B11 AgZr in P4/nmm by r2SCAN+rVV10 => E_form -0.13 eV per atom
GeAsSe in Pnna, two-dimensional (2D) nanosheet, thickness of 2 layers by PBEsol+D3(BJ) => electron affinity (EA) 4.00 eV
Mn2BaSb2 in I4/mmm, Mo_Mn, Mo doping level: 10% by DFT (PBEsol) (remark: not the ground state; doubtful: the cells may differ in a second way, such as a distortion that only some of them made, so their differences needn't come from the stated change) => N(E) within ~0.4 eV of E_F 0.751 states/eV per atom, spin polarization near the Fermi level -14.40 %, M_tot per cell 28.86 Bohr magnetons, largest on-site spin moment 3.322 Bohr magnetons
Hg3Cd2ZnS3Te3(010) surface in Cm, 13.0 Å thin film by DFT (PBEsol) => ionisation energy 5.27 eV
β-trigermanium tetranitride in P63/m, Ge_i^{×}, supercell of 28 atoms, under germanium-rich conditions by DFT-LDA (remark: doubtful: it includes the strain energy of another functional's geometry) => energy of formation 4.24 eV
PtSeTe in P3m1 by PBE+D3(BJ) => a-axis length 3.922 angstrom, cell length c 4.912 angstrom
Al4RuNi3 in Im-3m by r2SCAN meta-GGA => E_form -0.71 eV per atom
YInN2 in P4/mmm, (110) surface, 9.5 Å film by WC (remark: doubtful: it includes the strain energy of another functional's geometry) => surface formation energy 0.92 J/m2
fcc nickel(111) surface, 12.2 Å thin film by DFT (PBE) => N(E) within ~0.2 eV of E_F 1.752 states/eV per atom, spin polarization near the Fermi level -80.27 %, largest on-site spin moment 0.743 Bohr magnetons
B4N3P in P3m1 by PET-MAD-S 1.6 (machine-learned potential) => E_form -0.71 eV per atom
ordered Ga0.5Al0.5As(100) surface in Pmn21, 4.1 Å thin film by DFT (PBE) => ionisation energy 5.62 eV
WMoSi4, (100) film, about 8 Å thick ({001} on the underlying tetragonal axes) by SCAN => N(E) within ~0.2 eV of E_F 0.370 states/eV per atom
molybdenite (moly disulfide) in P63/mmc, V_S^{×}, 24 atoms/cell by PBE+D3(BJ) => average outward displacement of the defect's nearest neighbors -0.026 angstrom, largest displacement magnitude among host-lattice atoms 0.038 angstrom
Hg3Cd2Se2Te3 in Cm by PBE+D4 => computed band gap 0.00 eV
B1 strontium monotelluride, Zn_Sr, 1 out of 16 by DFT (PBEsol) => substitution energy E_sub 3.94 eV
half-Heusler LuNiSb in F-43m by DFT (PBEsol) => a-axis length 6.184 angstrom; vs lab value: a = 6.219 Å (diffraction)